First-principles data

Ca$_3$(PO$_4$)$_2$ (R$\bar{3}$, No. 148) by DFT-HSE06 => calculated energy gap 7.5 eV
Ag$_2$AlBSe$_4$ (I$\bar{4}$, No. 82) by an optimally tuned hybrid with spin-orbit coupling => calculated energy gap 2.8 eV
calcium ruthenium chloride Ca2RuCl6 (No. 12) by DFT-HSE06 => calculated energy gap 3.5 eV
Ba$_{31}$CaTi$_7$SiN$_{32}$ (P1, No. 1) by r2SCANh => calculated energy gap 1.7 eV
Pb$_{21}$CoV$_6$O$_{28}$(PO$_4$)$_7$ (R3, No. 146) by DFT-HSE06 => calculated energy gap 2.8 eV
Tl3InTiGeO10 (P21/m) by HSEsol => calculated energy gap 1.9 eV
Ta$_3$In (Pm$\bar{3}$n, No. 223) by DFT-r2SCAN => calculated energy gap 0.0 eV
CaLaAlSiN$_4$ (P2$_1$, No. 4) by DFT-HSE06 => calculated energy gap 4.3 eV
K$_4$Ba$_{10}$CuNb$_{15}$O$_{50}$ (P2/m, No. 10) by DFT-HSE06 => calculated energy gap 1.8 eV
Cu2HgSnTe3Se (Cm, monoclinic) by r2SCAN+rVV10 => calculated energy gap 0.0 eV
CaMgTeSe (P2$_1$/m, No. 11) by an optimally tuned hybrid with spin-orbit coupling => calculated energy gap 2.9 eV
ZnGa$_4$SnSi$_3$O$_{15}$ (P2$_1$/m, No. 11) by DFT-HSE06 => calculated energy gap 4.2 eV
Mg$_{24}$Zn$_7$RuO$_{32}$ (Pm$\bar{3}$m, No. 221) by DFT-r2SCAN => calculated energy gap 1.7 eV
ZnPtO$_2$ (P4$_2$/mmc, No. 131) by DFT-HSE06 => calculated energy gap 1.8 eV
La2Hf3Te2 (I4/mmm) by DFT-r2SCAN => calculated energy gap 0.0 eV
InS (Pnnm, No. 58), start: r²SCAN by GW (G₀W₀@r2SCAN) => calculated energy gap 2.4 eV; vs experiment: band gap 1.9 eV (single crystal, 300 K, optical measurements)
Ti$_2$Nb$_2$Pt$_5$ (I4mm, No. 107) by DFT-r2SCAN => calculated energy gap 0.0 eV
Au (Fm-3m) by DFT-r2SCAN => calculated energy gap 0.0 eV; vs experiment: band gap 0 eV (a metal, no gap)
YAlBr$_6$ (C2/c, No. 15) by DFT-HSE06 => calculated energy gap 4.5 eV
LiTa3Os4 (P4/mmm) by DFT-r2SCAN => calculated energy gap 0.0 eV
Zn$_2$ZrTiN$_4$ (Pc, No. 7) by DFT-HSE06 => calculated energy gap 3.0 eV
Ra$_3$BiI$_3$ (Pm$\bar{3}$m, No. 221) by DFT-HSE06 => calculated energy gap 1.4 eV
HgNb$_6$S$_{14}$ (P1, No. 1) by r2SCAN+rVV10 => calculated energy gap 0.0 eV
LaNi$_2$Ir$_3$ (P6/mmm, No. 191) by DFT-PBEsol => calculated energy gap 0.0 eV